DFT results

Calculations on silver bismuth telluride (space group #160) with DFT-HSE06 yield a calculated min. direct gap of 1.16 eV. In the lab, AgBiTe2 (rocksalt (B1), Fm-3m) shows a band gap of 0.3 eV.
Calculations on Cu3O4 (space group #14) with DFT-r2SCAN yield a mean atomic volume of 10 A^3/atom.
With DFT-r2SCAN, we obtain for Y2FeCo3 (space group #166) a formation energy from the elements of -0.1 eV atom⁻¹.
With DFT-r2SCAN, we obtain for CaIr4Be2Zn2 (space group #139) a formation energy from the elements of -0.3 eV atom⁻¹.
With DFT-r2SCAN, we obtain for ε-cobalt monosilicide a mean atomic volume of 11 A^3/atom.
With r²SCAN+U, we obtain for K2CoF5 (space group #123) a magnetic moment per atom of 0.0 μB per atom.
Calculations on EuGdAs (space group #139) with DFT-r2SCAN yield a volumetric mass density of 7.68 g/cm^3, a cohesive energy Ec of 4.15 eV atom⁻¹ and an electronic density of states at the Fermi level N(EF) of 0.881 per eV per atom.
Calculations on SrLa2O4 (space group #122) with a learned potential, on a structure that the potential relaxed and DFT didn't yield a volume of the MLFF-optimized structure without DFT optimization of 15.07 A^3/atom, a ΔEf with both energy and relaxation from an ML potential instead of DFT of -3.497 eV atom⁻¹ and an energy relative to competing phases from a machine-learning potential, on a geometry optimized with the potential but not with DFT of 61 meV atom⁻¹.
With DFT-PBE, we obtain for La3TiBi5 (space group #193) a mean atomic volume of 30 A^3/atom. Experiment gives La3TiBi5 (P63/mcm) a volume of 29.26 Å³/atom (293 K, diffraction).
With DFT-HSE06, we obtain for CaAl2S4 (space group I-4) a formation energy from the elements of -1.5 eV atom⁻¹.
With r²SCAN+rVV10, we obtain for rubidium sulfide (space group #62) a volumetric mass density of 3.30 g/cm^3, a ΔE vs. competing phases of -424 meV atom⁻¹ and a cohesive energy Ec of 2.81 eV atom⁻¹. As measured, Rb2S (Fm-3m) has a density of 2.91 g/cm³ (293 K) and a cohesive energy of 191.1 kcal/mol, or 2.762 eV per atom (experimental atomization energy per formula unit).
Calculations on MgIn2Se2S2 (space group #166) with DFT-r2SCAN yield a mean atomic volume of 26 A^3/atom.
With r²SCAN+rVV10, we obtain for LiBaAs7 (space group #40) a magnetic moment per atom of 0.0 μB per atom.
With DD-r²SCANH with spin-orbit coupling, we obtain for Lu2YN2I3 (space group #12) a calculated band gap Eg of 2.6 eV.
With DFT-PBE, we obtain for La3Mg (space group Fm-3m) a mean atomic volume of 34 A^3/atom.
With PET-MAD, by classical dynamics, we obtain for CsK2RhF6 (space group #160) (element: K, temperature: 600, vacancies: 2) (remark: an upper limit) a log₁₀ D*(K) (value or upper bound, 600 K, 2% K vacancies, uMLIP MD) of -7.36 cm²/s and a log10 partial ionic conductivity of potassium at 600 K with 2% of K sites unoccupied (MD with a universal ML force field, value or upper bound) of -2.85 S/cm.
With r²SCAN+rVV10, we obtain for silver iodide (space group #185) a magnetic moment per atom of 0.0 μB per atom.
Calculations on PtTl2 (space group #140) with DFT-r2SCAN yield a formation energy from the elements of -0.1 eV atom⁻¹.
With DFT-PBE, we obtain for Cs2Ca3SnSb4 (space group #132) a formation energy from the elements of -0.7 eV atom⁻¹.
With DFT-PBE, we obtain for HoTm3O6 (space group R3) (remark: 4f levels left out) a calculated min. direct gap of 4.53 eV.
With r²SCAN+U, we obtain for Ag2VO4 (space group #2) a formation energy from the elements of -1.3 eV atom⁻¹.
Calculations on TiTaP (space group #189) with DFT-r2SCAN yield a formation energy from the elements of -0.9 eV atom⁻¹.
With r²SCAN+rVV10, we obtain for TlSbTeSe (space group P21/m) a volumetric mass density of 7.19 g/cm^3, a ΔE vs. competing phases of 18 meV atom⁻¹ and a cohesive energy Ec of 2.89 eV atom⁻¹.
Calculations on CaF2-type iron disilicide with DFT-PBE yield a formation energy from the elements of -0.3 eV atom⁻¹. When FeSi2 (Cmce) is measured, the formation enthalpy is -18.6 kcal/mol (298 K).